Ti7Ge (#225) was studied in r²SCAN, where its V/N equals 17 Å³ per atom.
Co4Zn (#166) was studied in r²SCAN, where its V/N equals 11 Å³ per atom.
zinc-blende beryllia was studied in r²SCAN, where its V/N equals 7 Å³ per atom. When BeO (P63mc) is measured, the volume is 6.90 Å³/atom (diffraction).
Within r²SCAN, MgZn3O4 (#121) is found to have a V/N of 12 Å³ per atom.